Compound & Symmetry & Case & Method & Remark & Result & expt. \\
\hline
Sc$_{2}$SbS & R-3m & - & r²SCAN & - & volume 21.3 Å³ per atom & - \\
Pb$_{6}$S$_{2}$SeTe$_{3}$ & Pmmm & +1.5% biaxial strain parallel to (001), zero out-of-plane strain & r²SCAN & - & calculated bandgap energy 0.34 eV & - \\
sodium hafnium nitride NaHf$_{2}$N$_{3}$ & P-3m1 & - & PET-OMAD-S+D3(BJ) (machine-learned potential) & - & shear modulus (VRH average) 96.55 GPa; E$_{Hill}$ 238.1 GPa; single-crystal elastic constant C11 395.1 GPa; single-crystal elastic constant C12 108.4 GPa; single-crystal elastic constant C13 42.91 GPa; single-crystal elastic constant C33 227.8 GPa & - \\
SmSF & P4/nmm & under 8 GPa & GGA-PBEsol & - & volume change -6.955 % & - \\
intermetallic Co$_{5}$Al$_{4}$ & I4/mmm & biaxially strained by -3% in the (001) plane & MEAM (force field) & - & strain energy 18.10 meV per atom; average of the two in-plane principal stresses (tension taken as positive) -7.966 GPa & - \\
manganese mercury sulfide Mn$_{3}$HgS$_{4}$ & Pmm2 & - & HSE12s & not the ground state & magnetic moment 1.88 μ_B/atom & - \\
magnesium beryllium lead sulfide MgBePb$_{4}$S$_{6}$ & Cm & - & HSE & - & calculated smallest direct gap 2.695 eV; hole effective mass m$_{h}$* harmonically averaged over directions 0.729 m₀ & - \\
cobalt ruthenium arsenide CoRuAs & F-43m & - & PET-OMat-S (machine-learned potential) & - & volume 14.5 Å³ per atom & - \\
IrGe & C2/m & - & HSE & - & calculated bandgap energy 0.00 eV & IrGe (Pnma): band gap 0 eV (a metal, no gap) \\
Ga$_{2}$In$_{2}$B$_{4}$AsP$_{7}$ & P1 & P1 configuration, 32% heteroatomic pairs & PET-OMat-S (machine-learned potential) & doubtful: a label or description may not fit the structure that was computed & formation energy per atom -0.12 eV per atom & - \\
intermetallic Co$_{4}$AgSn$_{5}$ & P4/mmm & - & HSE & doubtful & formation energy per atom 0.19 eV per atom & - \\
intermetallic V$_{5}$Cr$_{3}$ & P4/mmm & - & mBEEF & - & density of states N(E) averaged over approximately E$_{F}$ ± 0.2 eV 1.145 states/eV per atom & - \\
CaSeO$_{3}$ & P2$_{1}$/c & biaxially strained by -0.75% in the (010) plane & HSE & - & calculated smallest direct gap 6.071 eV & - \\
cesium barium iodide CsBaI$_{3}$ & Cmcm & - & HSE & - & density 4.013 g/cm3; mean distance to the closest neighbouring atom 3.522 angstrom; unit-cell edge length a 5.076 angstrom; b-axis length 16.73 angstrom; c-axis lattice parameter 12.69 angstrom; average nearest-neighbor distance at the 6-coordinate Ba site 3.452 angstrom & CsBaI3 (phase not stated): density 4.8 g/cm³ (single crystal, Eu-doped) \\
intermetallic LiZr$_{4}$In & Cmmm & - & GGA-PBEsol & - & volume 21.0 Å³ per atom & - \\
orthorhombic SiS2 & Ibam & -1.5% biaxial strain in the (010) plane & RS-DDH & - & calculated smallest direct gap 5.223 eV & - \\